Calculated properties

| formula | symmetry | case | experiment | theory | remark | result |
|---|---|---|---|---|---|---|
| wurtzite GaP | - | +2.4% uniaxial strain along [11-20], other dimensions held | unstrained GaP (F-43m): refractive index 3.0137 (at 4000 nm, minimum deviation); unstrained GaP (zincblende, F-43m): electronic permittivity 9.04 | GGA-PBEsol | doubtful | mean electronic relative permittivity 10.56; long-wavelength refractive index (mean over directions) 3.250 |
| B1 SrTe | - | - | refractive index 2.41 (at 589 nm) | PBE+D3 | - | mean electronic relative permittivity 6.125; long-wavelength refractive index (mean over directions) 2.475; birefringence (extraordinary less ordinary index) 0.000 |
| HfSiC2 | #186 | - | - | GGA-PBEsol | doubtful | mean electronic relative permittivity 12.94 |
| wurtzite MgTe | - | - | - | GGA-PBE | - | mean electronic relative permittivity 5.488; long-wavelength refractive index (mean over directions) 2.343; birefringence (extraordinary less ordinary index) 0.026 |
| alpha-cristobalite-like CO2 | P41212 | - | CO2 (cubic): refractive index 1.4 (at 589 nm, solid CO2) | GGA-PBE | - | mean electronic relative permittivity 3.256; long-wavelength refractive index (mean over directions) 1.804; birefringence (extraordinary less ordinary index) 0.005 |
| ordered Mg0.5Cd0.25Zn0.25O | #156 | at 3 GPa | - | r²SCAN | - | mean electronic relative permittivity 3.681 |
| ordered Mg0.25Zn0.75O | #156 | -1% uniaxial strain along [0001] | - | GGA-PBEsol | doubtful | mean electronic relative permittivity 4.426; long-wavelength refractive index (mean over directions) 2.104 |
| Mg5ZnSe6 | #65 | - | - | GGA-PBEsol | doubtful | mean electronic relative permittivity 7.848; long-wavelength refractive index (mean over directions) 2.801 |
| CdMgSTe | R3m | +2% biaxial strain in the (10-10) plane | - | GGA-PBE | doubtful | mean electronic relative permittivity 6.458; long-wavelength refractive index (mean over directions) 2.541 |
| InGaAlP3 | #156 | +1.5% shear strain between [0001] and [11-20] | - | GGA-PBE | doubtful | mean electronic relative permittivity 10.08; long-wavelength refractive index (mean over directions) 3.175 |
| tetragonal BaTiO3 | - | -0.75% biaxial strain in the (001) plane | unstrained BaTiO3 (P4mm): electronic permittivity 5.4; unstrained BaTiO3 (perovskite, P4mm): refractive index 2.4; unstrained BaTiO3 (tetragonal, P4mm): size of the birefringence 0.073 (single crystal, 293 K, average of four crystals, optically negative) | GGA-PBE | - | mean electronic relative permittivity 5.728; long-wavelength refractive index (mean over directions) 2.393; birefringence (extraordinary less ordinary index) -0.232 |
| K5AgTe3 | #189 | - | - | GGA-PBEsol | doubtful | mean electronic relative permittivity 4.467; long-wavelength refractive index (mean over directions) 2.114 |
| rock-salt LiCl | Fm-3m | - | electronic permittivity 2.75, refractive index 1.662 (NaCl type, at 589 nm, 291 K) | GGA-PBE | - | mean electronic relative permittivity 2.958; long-wavelength refractive index (mean over directions) 1.720; birefringence (extraordinary less ordinary index) 0.000 |
| rock-salt NaCl | #225 | - | electronic permittivity 2.3 (NaCl type), refractive index 1.544 (halite, cubic, at 589 nm) | GGA-PBE | - | mean electronic relative permittivity 2.485; long-wavelength refractive index (mean over directions) 1.576; birefringence (extraordinary less ordinary index) 0.000 |
| wurtzite InP | P63mc | -1% uniaxial strain along [0001] | unstrained InP (zincblende, F-43m): electronic permittivity 9.55 | r²SCAN | doubtful | mean electronic relative permittivity 9.302 |
| La2NiZnO6 | R-3 | +1.5% uniaxial strain along [0001] | - | GGA-PBEsol | doubtful | mean electronic relative permittivity 10.08; long-wavelength refractive index (mean over directions) 3.175 |
| antifluorite Rb2Se | #225 | +0.8% biaxial strain in the (110) plane | - | PBEsol+D3(BJ) | - | mean electronic relative permittivity 3.383; long-wavelength refractive index (mean over directions) 1.839 |
| ordered ZnS0.25Se0.75 | #187 | - | - | r²SCAN | doubtful | mean electronic relative permittivity 6.244; long-wavelength refractive index (mean over directions) 2.499 |
| RbF | Fm-3m | - | electronic permittivity 1.96, refractive index 1.398 (cubic, at 589 nm, 298 K) | GGA-PBE | - | mean electronic relative permittivity 2.185; long-wavelength refractive index (mean over directions) 1.478; birefringence (extraordinary less ordinary index) 0.000 |
| AlIn3N4 | P-43m | - | - | DFT-LDA | doubtful | mean electronic relative permittivity 9.921; long-wavelength refractive index (mean over directions) 3.150 |
| hexagonal ZnSe | - | +1.5% biaxial strain in the (0001) plane | unstrained ZnSe (F-43m): refractive index 2.62 (average index); unstrained ZnSe (cubic, F-43m): electronic permittivity 5.9 | GGA-PBEsol | doubtful | mean electronic relative permittivity 7.297; long-wavelength refractive index (mean over directions) 2.701 |
| ordered Cd0.5Zn0.5S0.5Se0.5 | #25 | +1% biaxial strain in the (010) plane | - | GGA-PBE | doubtful | mean electronic relative permittivity 6.986; long-wavelength refractive index (mean over directions) 2.643 |
| SiGe | I212121 | - | - | GGA-PBEsol | doubtful | mean electronic relative permittivity 15.61; long-wavelength refractive index (mean over directions) 3.951 |
| HfPtS4 | P2/m | -1.2% biaxial strain in the (100) plane | - | PBE+D3(BJ) | doubtful | mean electronic relative permittivity 12.67; long-wavelength refractive index (mean over directions) 3.559 |